Within r²SCAN, the beta-CsCrCl3 (100) surface (6.2 Å thick film) (remark: not the ground state) is found to have a conduction band minimum below the vacuum level of 2.69 eV.
Within PBE, the (101) surface of rutile TiO2 (P42/mnm) (12.5 Å film) is found to have an avg. NN distance r_NN of 1.876 Å, a slab thickness between the outermost nuclei of 11.43 Å and a minimum interatomic distance of 1.806 Å.
Within PET-OMat-S (machine-learned potential), the BaSeS (010) surface (Cc, No. 9) (9.8 Å thick film) is found to have an E_surf of 0.48 J/m2.
Ga substituting for Sn (Ga_Sn) in MgAg2SnS4 (I-4, No. 82) (1/4 substitution) was studied in PBEsol (remark: doubtful: the moment doesn't fit the electron count, so bands are partly filled on this k-mesh), where its total magnetic moment per cell equals 0.574 μB and its largest local spin magnetic moment μ_spin equals 0.039 μB.
Within WC, the (100) surface of CoNiGeSi (P21) (9.1 Å film) is found to have a density of electronic states g(E) within roughly 0.2 eV on either side of the Fermi level of 0.540 states/eV per atom.
Within r²SCAN, a (0001) film of Pb3Sn (approximately 11 Å thick) is found to have a density of electronic states g(E) within roughly 0.2 eV on either side of the Fermi level of 0.499 states/eV per atom.
the hcp Ag (10-10) surface (P63/mmc, No. 194) (14.9 Å thick film) was studied in PBEsol, where its calculated bandgap energy equals 0.00 eV. Experiment gives bulk Ag (Fm-3m) a band gap of 0 eV (a metal, no gap).
Within PET-OMat-S (machine-learned potential), the fcc Cu (111) surface (16.5 Å thick film) is found to have an E_surf of 1.42 J/m2. Experimentally, Cu (fcc, Fm-3m) has a mean surface energy of 1.75 J/m².